DFT results

La2O2Se in P-3m1, +1% biaxial strain in the (10-10) plane
functional: HSE06@PBE
calculated lowest direct bandgap: 3.848 eV

BaPbN2C2S2Cl2 in Pm, -0.8% uniaxial strain along [010]
functional: PBEsol
calculated lowest direct bandgap: 2.925 eV

LuYO3 in P3m1, No. 156, ε_biax = +2% in the (0001) plane
functional: PBE
calculated lowest direct bandgap: 4.034 eV

6H-SiC in P63mc, +3.6% shear strain between [11-20] and [0001]
functional: HSE06@PBE
calculated lowest direct bandgap: 4.125 eV
expt.: unstrained SiC (3C, F-43m): smallest direct gap = 6.0 eV (298 K)

rutile zinc fluoride, +3% axial strain in the [001] direction
functional: LDA
calculated lowest direct bandgap: 3.251 eV
expt.: unstrained ZnF2 (P42/mnm): band gap = 7.0 eV

rhombohedral double perovskite Ba2BiTaO6
functional: PBE
calculated lowest direct bandgap: 2.638 eV
expt.: Ba2BiTaO6 (R-3): band gap = 3.2 eV (film, 40 nm, optical absorption)

ordered Hf0.5Zr0.5O2 in Pc, No. 7, ε_biax = -0.8% in the (001) plane
functional: vdW-DF
calculated lowest direct bandgap: 4.118 eV

Ga2SeS in P3m1, +3% uniaxial strain along [1-100]
functional: HSE06@PBE
calculated lowest direct bandgap: 1.435 eV

YH2F in P4/mmm, No. 123, at a pressure of 1.5 GPa
functional: PBE
calculated lowest direct bandgap: 2.514 eV

Y3InN4 in C2/m, No. 12
functional: HSE06
calculated lowest direct bandgap: 2.382 eV

rhombohedral rubidium germanium iodide in R3m, No. 160, +3% equibiaxial strain in (10-10), other strain components zero
functional: rSCAN
remark: doubtful: the k-mesh, or the interpolation on it, may be too coarse
calculated lowest direct bandgap: 1.391 eV

In5Ga3Te8 in C2
functional: AM05
calculated lowest direct bandgap: 0.409 eV